{"compound": "Nb2Mn", "space_group": "I4/mcm", "method": "MACE-MPA-0 (machine-learned potential)", "volume [Å³ per atom]": 16}
{"compound": "hexagonal TaNbC2", "space_group": "P-6, #174", "method": "WC", "volume [Å³ per atom]": 12}
{"compound": "CaPdAlSi2", "space_group": "I-4m2", "method": "PBEsol", "volume [Å³ per atom]": 17}
{"compound": "tetragonal Pt2CoIn", "space_group": "P4/mmm, #123", "method": "HSE06", "volume [Å³ per atom]": 16}
{"compound": "pyrite-type silica", "method": "MACE-MPA-0 (machine-learned potential)", "volume [Å³ per atom]": 7, "experiment": "SiO2 (P3121): volume = 12.62 Å³/atom (diffraction)"}
{"compound": "tetragonal LiBSe2", "space_group": "I-42d, #122", "method": "r2SCAN+D3(BJ)-ATM", "volume [Å³ per atom]": 18}
{"compound": "Mo3Cu2Al3", "space_group": "P3m1", "method": "r2SCAN", "volume [Å³ per atom]": 15}
{"compound": "platinum", "system": "ε_biax = +2.25% in the (111) plane", "method": "PBEsol", "volume [Å³ per atom]": 15, "experiment": "unstrained Pt (Fm-3m): volume = 15.09 Å³/atom (diffraction)"}
{"compound": "cubic MgY3O", "space_group": "Pm-3m, #221", "method": "MACE-MPA-0 (machine-learned potential)", "volume [Å³ per atom]": 23}
{"compound": "monoclinic Hg3PClI2", "space_group": "Pm, #6", "method": "HSE06", "volume [Å³ per atom]": 35}
{"compound": "KCuS", "space_group": "P-6m2", "method": "LDA", "volume [Å³ per atom]": 20}
{"compound": "tetragonal Mg2LaZn2", "space_group": "I4/mmm, #139", "system": "ε_biax = -3% in the (110) plane", "method": "SevenNet-l3i5 (machine-learned potential)", "volume [Å³ per atom]": 22}